With HSEsol, we obtain for scheelite calcium tungstate an elastic stiffness coefficient c33 of 137 GPa, an elastic stiffness coefficient c44 of 32.0 GPa and an elastic stiffness coefficient c66 of 38.5 GPa. Experimentally, it has a C33 of 127 GPa (tetragonal, single crystal, 298 K), a C44 of 33.7 GPa (scheelite, single crystal, 298 K) and a C66 of 40.7 GPa (scheelite, single crystal, 298 K).
With BLYP, we obtain for lanthanum zirconate pyrochlore an elastic stiffness coefficient c33 of 254 GPa, an elastic stiffness coefficient c44 of 81.5 GPa and an elastic stiffness coefficient c66 of 81.5 GPa.
With DFT-PBE, we obtain for chalcopyrite zinc germanium arsenide (I-42d) an elastic stiffness coefficient c33 of 93.0 GPa, an elastic stiffness coefficient c44 of 48.3 GPa and an elastic stiffness coefficient c66 of 47.3 GPa.
With HSEsol, we obtain for K2Hg(CN)4 (Fd-3m) an elastic stiffness coefficient c33 of 22.9 GPa, an elastic stiffness coefficient c44 of 3.1 GPa and an elastic stiffness coefficient c66 of 3.1 GPa.
Calculations on stibnite Sb2S3 (Pnma) with HSEsol yield an elastic stiffness coefficient c33 of 48.0 GPa, an elastic stiffness coefficient c44 of 32.4 GPa and an elastic stiffness coefficient c66 of 9.4 GPa.
Calculations on perovskite KMgF3 (Pm-3m) with DFT-r2SCAN yield an elastic stiffness coefficient c33 of 149 GPa, an elastic stiffness coefficient c44 of 50.2 GPa and an elastic stiffness coefficient c66 of 50.2 GPa. In experiments on it, the C44 is 49.83 GPa.
Calculations on potassium magnesium carbonate (K2Mg(CO3)2) (R-3m) with optB88-vdW yield an elastic stiffness coefficient c33 of 66.1 GPa, an elastic stiffness coefficient c44 of 9.5 GPa and an elastic stiffness coefficient c66 of 60.5 GPa.
With vdW-DF2, we obtain for orthorhombic zinc monoantimonide (Pbca) an elastic stiffness coefficient c33 of 37.7 GPa, an elastic stiffness coefficient c44 of 19.1 GPa and an elastic stiffness coefficient c66 of 19.1 GPa.
Calculations on C15 ZrMo2 (Fd-3m) with BLYP yield an elastic stiffness coefficient c33 of 224 GPa, an elastic stiffness coefficient c44 of 52.5 GPa and an elastic stiffness coefficient c66 of 52.5 GPa.
With vdW-DF2, we obtain for CaZn2 (Imma) an elastic stiffness coefficient c33 of 38.6 GPa, an elastic stiffness coefficient c44 of 17.3 GPa and an elastic stiffness coefficient c66 of 14.8 GPa.
Calculations on zinc-blende BP (F-43m) with revPBE+D3 yield an elastic stiffness coefficient c33 of 358 GPa, an elastic stiffness coefficient c44 of 201 GPa and an elastic stiffness coefficient c66 of 201 GPa. In the lab, it shows a C44 of 160 GPa (293 K).
With PBE+U, we obtain for rock-salt CrN (Fm-3m) an elastic stiffness coefficient c33 of 533 GPa, an elastic stiffness coefficient c44 of 150 GPa and an elastic stiffness coefficient c66 of 150 GPa.